{"compound": "SrCaCu2O4", "space_group": "I4/mmm", "system": "-1% biaxial strain in the (001) plane", "method": "DFT (PBE)", "remark": "doubtful", "strain perpendicular to the (001) plane [%]": 0.434}
{"compound": "Ga3Al5As8", "space_group": "P3m1", "method": "PBE0@PBE", "calculated electronic band gap [eV]": 2.32}
{"compound": "In2Ga2PAs3", "space_group": "Pm", "system": "-3.6% biaxial strain in the (001) plane, other dimensions held", "method": "DFT (PBEsol)", "E_strain [meV atom⁻¹]": 33.53, "mean in-plane normal stress in the tension-positive convention [GPa]": -6.443}
{"compound": "ReMoO6", "space_group": "P4mm", "method": "DFT (PBEsol)", "remark": "doubtful", "ΔHf [eV per atom]": -1.83}
{"compound": "CoPd2Si6", "space_group": "I4/mmm", "method": "DFT (PBE)", "single-crystal elastic constant C33 [GPa]": 169.2, "single-crystal elastic constant C44 [GPa]": 49.35}
{"compound": "Cu3Au-type MnPt3", "system": "at 12 GPa", "measured": "MnPt3 (Pm-3m) at ambient pressure: volume = 14.83 Å³/atom (diffraction)", "method": "DFT-LDA", "volume per atom [Å3/atom]": 13.6}
{"compound": "SiGe2N4", "space_group": "P2_1/m", "method": "DFT (PBEsol)", "d_min(Ge–first shell) [Å]": 1.825, "d_max from Ge to its first coordination shell [Å]": 1.856}
{"compound": "CuCr2Se4", "space_group": "Fd-3m", "measured": "saturation moment per atom = 0.706 μB (spinel, 4 K)", "method": "DFT-LDA", "magnetic moment per atom [Bohr magnetons per atom]": 0.73}